Measurements on Na2W2O7 (Cmce) find a static permittivity of 8.1 (ceramic, microwave frequency). Within BLYP, sodium ditungstate in Cmce is found to have a static permittivity of 10.
Within HSEsol, tetragonal KN3 in I4/mcm is found to have a theoretical band gap of 5.5 eV.
Experiment gives GdAs (Fm-3m) a = 5.862 Å (298 K). Within LAK, gadolinium arsenide in Fm$\bar{3}$m is found to have a lattice constant a of 5.969 Å.
When Sb2O3 (Fd-3m) is measured, the formation enthalpy is -336.8 kcal/mol for Sb4O6 (senarmontite, cubic, 298 K). Within optB88-vdW, alpha-antimony(III) oxide is found to have an energy of formation of -1.4 eV/atom.
Experiment gives PdSe2 (Pbca) a volume of 21.20 Å³/atom (diffraction). orthorhombic palladium diselenide in Pbca was studied in DFT (LDA), where its volume equals 19 Å³/atom.
Experimentally, Cr (Im-3m) has a volume of 11.99 Å³/atom (diffraction). Within DFT (LDA), α-chromium metal is found to have a volume of 11 Å³/atom.
As measured, Sc5Ge3 (P63/mcm) has a = 7.94, c = 5.88 Å (hexagonal). Within r2SCANh, Sc$_{5}$Ge$_{3}$ (scandium germanide) in P6$_{3}$/mcm is found to have a lattice constant a of 7.927 Å and a lattice constant c of 5.895 Å.
Within r2SCAN+rVV10, type-II clathrate Na$_{3}$Si$_{17}$ is found to have a cohesive energy of 4.27 eV per atom.
In the lab, MnS2 (Pa-3) shows a = 6.097 Å (pyrite, C2). hauerite (manganese disulfide) was studied in rVV10, where its lattice constant a equals 5.591 Å.
When WSe2 (P63/mmc) is measured, the highest zone-centre phonon is 310 cm⁻¹ (resonant Raman scattering). 2H-WSe2 in P63/mmc was studied in PBE+U (remark: without LO-TO splitting), where its top optical phonon equals 300 cm-1.
Within PBE0, zirconium tin carbide MAX phase in P6$_{3}$/mmc is found to have an elastic constant C33 of 241 GPa, an elastic constant C44 of 103 GPa and an elastic constant C66 of 82.5 GPa.
Within r2SCAN0, dipotassium tungstate in C2/m is found to have a theoretical least direct gap of 7.53 eV.
Measurements on Co2FeSi (Fm-3m) find a formation enthalpy of -154 kJ/mol (powder, 298 K, high-temperature direct synthesis calorimetry). Within r2SCAN+rVV10, Heusler Co$_{2}$FeSi is found to have an energy of formation of -0.4 eV/atom.
Ba$_{2}$ZrS$_{4}$ (barium zirconium sulfide) in I4/mmm (on the r2SCAN+rVV10 structure) was studied in DFT-HSE06, where its theoretical band gap equals 1.4 eV.
Within rVV10, Cs$_{2}$In$_{2}$(Te$_{4}$O$_{10}$)(TeO$_{3}$)$_{2}$ in P$\bar{1}$ is found to have an energy of formation of -1.4 eV/atom.
Within DFT-r2SCAN, layered LiCoO2 in R-3m is found to have a theoretical least direct gap of 1.94 eV.
Within DFT-PBEsol, lanthanum nickel carbide in Amm2 is found to have a volume of 13 Å³/atom.
In the lab, YAu (Pm-3m) shows a volume of 22.54 Å³/atom (diffraction). B2 YAu in Pm$\bar{3}$m was studied in PET-OMat (a learned potential that was trained on PBE), at its own relaxed structure and not DFT's, where its volume equals 23 Å³/atom.
In experiments on ZnTe (F-43m), the static permittivity is 10.4 (zincblende). Within r2SCAN+D4, zincblende zinc telluride is found to have a static permittivity of 10.
PbAlO(BO3) in Pnma was studied in B3LYP, Reuss's bound, as under hydrostatic pressure, where its bulk modulus equals 68 GPa.
When MgSiO3 (R-3) is measured, the shear modulus is 132 GPa (ilmenite structure, 298 K, isotropic average), the Poisson's ratio is 0.24 (akimotoite), the C11 is 472 GPa (ilmenite, single crystal), the C12 is 168 GPa (ilmenite, single crystal) and the C13 is 70 GPa (ilmenite structure, 298 K). When MgSiO3 (phase not stated) is measured, the Young's modulus is 90 GPa (ceramic). Within BLYP, akimotoite (magnesium metasilicate) is found to have an isotropic shear modulus of 112 GPa, an isotropic Young's modulus of 278 GPa, an isotropic Poisson's ratio of 0.244, an elastic constant C11 of 406 GPa, an elastic constant C12 of 134 GPa and an elastic constant C13 of 60.9 GPa.
Within DFT-PBEsol, titanium oxybromide in Pmmn is found to have an energy of formation of -2.2 eV/atom.
HfAu in P4/nmm was studied in HSEsol, where its volume equals 19 Å³/atom.
Experiment gives Li2WO3(TeO3) (P21/c) a volume of 12.21 Å³/atom (293 K, diffraction). Li$_{2}$WO$_{3}$(TeO$_{3}$) in P2$_{1}$/c was studied in BEEF-vdW, where its volume equals 13 Å³/atom.
As measured, NaBaP3O9 (P212121) has a = 5.785, b = 11.055, c = 12.278 Å (diffraction, on the paper's own axes). Within HSEsol, NaBaP$_{3}$O$_{9}$ in P2$_{1}$2$_{1}$2$_{1}$ is found to have a lattice constant a of 5.778 Å, a lattice constant b of 11.024 Å and a lattice constant c of 12.249 Å.
Experimentally, NaSb (P21/c) has a formation enthalpy of -15.8 kcal/mol, or -0.343 eV/atom (monoclinic, 298 K). NaSb (sodium antimonide) in P2$_{1}$/c was studied in DFT-PBEsol, where its energy of formation equals -0.3 eV/atom.
In the lab, CeS (Fm-3m) shows a = 5.77 Å (NaCl type). Within SCAN, rocksalt cerium monosulfide is found to have a lattice constant a of 5.779 Å.
In experiments on YB6 (Pm-3m), the Young's modulus is 383 GPa. yttrium hexaboride in Pm$\bar{3}$m was studied in r2SCAN+rVV10, where its isotropic shear modulus equals 86.8 GPa, its isotropic Young's modulus equals 224 GPa, its isotropic Poisson's ratio equals 0.294, its elastic constant C11 equals 486 GPa, its elastic constant C12 equals 29.0 GPa and its elastic constant C13 equals 29.0 GPa.
When K3Cu3Th2S7 (Cmcm) is measured, the optical gap is 2.49 eV (at an unstated temperature, by optical spectroscopy). K$_{3}$Cu$_{3}$Th$_{2}$S$_{7}$ (potassium copper thorium sulfide) in Cmcm (on the r2SCAN structure) was studied in mTASK, where its theoretical least direct gap equals 2.36 eV.
Experiment gives Tl4PbTe3 (I4/mcm) a band gap of 0.19 eV (tetragonal, single crystal, ellipsometry / UV-vis diffuse reflectance). Tl$_{4}$PbTe$_{3}$ (thallium lead telluride) in I4/mcm was studied in vdW-DF2, where its theoretical band gap equals 0.4 eV.
Within B3LYP, CuAl2-type iron digermanide is found to have a volume of 16 Å³/atom.
In the lab, TiAu (P4/nmm) shows a = 3.33 Å (TiCu type (B11), room-temperature phase). B11 TiAu was studied in DFT-PBEsol, where its lattice constant a equals 3.306 Å and its lattice constant c equals 6.011 Å.